ZrN (P-62m, hexagonal) by r²SCAN → V/N 13.2 A^3/atom [experimental value: ZrN (Fm-3m): volume = 11.99 Å³/atom (diffraction)]
PdNi4, (110) film, ≈9-Å-thick layer, film plane {100} in the underlying cubic frame by HISS (remark: doubtful: the run may have ended in a false, metastable or unconverged electronic or spin state) → workfunction 4.49 eV
Ta4Nb4AsP7 (Cm), neutral Nb vacancy (site 4 of 4), 32-atom cell, from the pure elements by GGA-PBEsol → defect formation enthalpy ΔHf 4.82 eV
RbAu3Se2 (P-3m1, trigonal) by SG4 → Voigt–Reuss–Hill shear modulus 7.23 GPa, Hill-averaged Young's modulus 18.36 GPa, elastic tensor component C11 29.35 GPa, elastic tensor component C12 12.70 GPa, elastic tensor component C13 9.99 GPa, elastic tensor component C33 11.75 GPa